{"formula": "TiTaO4", "sg": "#113", "case": "ε_biax = -0.75% in the (001) plane", "xc": "AM05", "volume [A^3/atom]": 11}
{"formula": "GeO2", "sg": "I4/m", "xc": "PBE+D3(BJ)", "volume [A^3/atom]": 12, "measured": "GeO2 (P42/mnm): volume = 9.22 Å³/atom (diffraction)"}
{"formula": "EuH2", "sg": "#62", "case": "ε_biax = +1.5% in the (001) plane", "xc": "DFT (PBEsol)", "volume [A^3/atom]": 13, "measured": "unstrained EuH2 (Pnma): volume = 14.20 Å³/atom (diffraction)"}
{"formula": "In3AlAs4", "sg": "Cm", "case": "Cm order with 46% unlike pairs", "xc": "PET-OMAD-S (machine-learned potential)", "volume [A^3/atom]": 27}
{"formula": "ordered SnSe0.5Te0.5", "sg": "#166", "case": "under uniaxial strain of +1.5% in the [1-100] direction", "xc": "DFT-LDA", "volume [A^3/atom]": 28}
{"formula": "Mg2ZnO3", "sg": "#164", "case": "ε_biax = +1% in the (0001) plane", "xc": "PET-OMAD-S (machine-learned potential)", "volume [A^3/atom]": 11}
{"formula": "YAlO3", "sg": "R-3c", "xc": "DFT (PBE)", "volume [A^3/atom]": 10, "measured": "YAlO3 (P63/mmc): volume = 12.34 Å³/atom (diffraction)"}
{"formula": "AlB6N6P", "sg": "#42", "xc": "DFT-LDA", "volume [A^3/atom]": 10}
{"formula": "ordered In0.8Ga0.2N", "sg": "#166", "xc": "MACE-MPA-0 (machine-learned potential)", "volume [A^3/atom]": 12}
{"formula": "GeSi2O6", "sg": "#21", "case": "under an applied pressure of 3 GPa", "xc": "PET-OMAD-S (machine-learned potential)", "volume [A^3/atom]": 14}
{"formula": "BiPSeTe2", "sg": "#160", "xc": "PBE+D3(BJ)", "volume [A^3/atom]": 27}
{"formula": "Fe2Co2Ni", "sg": "C2/m", "case": "at 10 GPa", "xc": "DFT (PBE)", "volume [A^3/atom]": 11}
{"formula": "ordered PbS0.4Se0.6", "sg": "#12", "xc": "DFT (PBEsol)", "volume [A^3/atom]": 27}
{"formula": "TaNb3Se8", "sg": "P2/m", "case": "-0.75% uniaxial strain along [100]", "xc": "GFN1-xTB (tight binding)", "volume [A^3/atom]": 18}
{"formula": "Ga2Al2AsP3", "sg": "Fmm2", "xc": "PBE+D4", "volume [A^3/atom]": 21}
{"formula": "ordered Mg0.5Cd0.5Se0.25Te0.75", "sg": "#160", "xc": "DFT (PBE)", "volume [A^3/atom]": 34}
{"formula": "AuCrSiO4", "sg": "#62", "xc": "PBE+U", "volume [A^3/atom]": 12}
{"formula": "MgGeN2", "sg": "P-6m2", "xc": "DFT (PBE)", "volume [A^3/atom]": 11}
{"formula": "ordered Zr0.25Ti0.75N", "sg": "#166", "case": "ε_biax = -0.8% in the (0001) plane", "xc": "DFT (PBEsol)", "volume [A^3/atom]": 10}
{"formula": "K2NiF4-type Ba2ZrO4", "xc": "optB88-vdW", "volume [A^3/atom]": 17, "measured": "volume = 17.16 Å³/atom (diffraction)"}
{"formula": "ordered In0.5Ga0.5N", "sg": "#187", "xc": "PET-OMAD-S (machine-learned potential)", "volume [A^3/atom]": 13}
{"formula": "PtPd3GeSi3", "sg": "#6", "xc": "DFT (PBE)", "volume [A^3/atom]": 16}
{"formula": "Ni2InSb", "sg": "P21", "xc": "MACE-MPA-0 (machine-learned potential)", "volume [A^3/atom]": 17}
{"formula": "cubic perovskite SrSnO3", "case": "under an applied pressure of 4 GPa", "xc": "DFT (PBE)", "volume [A^3/atom]": 13, "measured": "SrSnO3 (Pnma) at ambient pressure: volume = 13.13 Å³/atom (diffraction)"}